Simulation summary

Task: estimate the PET-OMat-S (machine-learned potential) result for PbNi2Sc2 (space group #71).
Answer: volume 17.9 Å³/atom

Task: estimate the HSE06 result for Mo4NbSi (space group #38).
Answer: volume 15.2 Å³/atom

Q: What does vdW-DF-cx give for Sr2PtSe (space group R-3m)?
A: The volume is 29.3 Å³/atom.

Q: What does HSE06 give for BeK2GeCl6 (space group #146)?
A: The volume is 33.0 Å³/atom.

In the lab, unstrained CdTe (F-43m) shows a volume of 34.01 Å³/atom (diffraction).
Task: estimate the r2SCAN result for zinc-blende CdTe (space group F-43m) (+0.5% uniaxial strain along [111]).
Answer: volume 35.3 Å³/atom

Task: estimate the PET-MAD-S 1.6 (machine-learned potential) result for Ag2Sr2AsPO8 (space group #38) (+1% [010] uniaxial strain).
Answer: volume 14.7 Å³/atom

Task: estimate the MS1 result for Ca2SeTe (space group #166).
Answer: volume 30.0 Å³/atom

Q: What does SevenNet-l3i5 (machine-learned potential) give for Cu2PtHf (space group #123)?
A: The volume is 15.1 Å³/atom.

In the lab, HfPt3 (P63/mmc) shows a volume of 15.83 Å³/atom (diffraction).
Q: What does r2SCAN give for L12 HfPt3 (space group Pm-3m)?
A: The volume is 16.1 Å³/atom.

Task: estimate the MACE-MPA-0 (machine-learned potential) result for CuPtCo (space group #129).
Answer: volume 13.1 Å³/atom

Q: What does PBEsol give for NiIr2W (space group #139)?
A: The volume is 13.6 Å³/atom.

Q: What does r2SCAN give for calcium hexafluoroplumbate(IV) (space group #225) (at 4 gigapascals)?
A: The volume is 18.9 Å³/atom.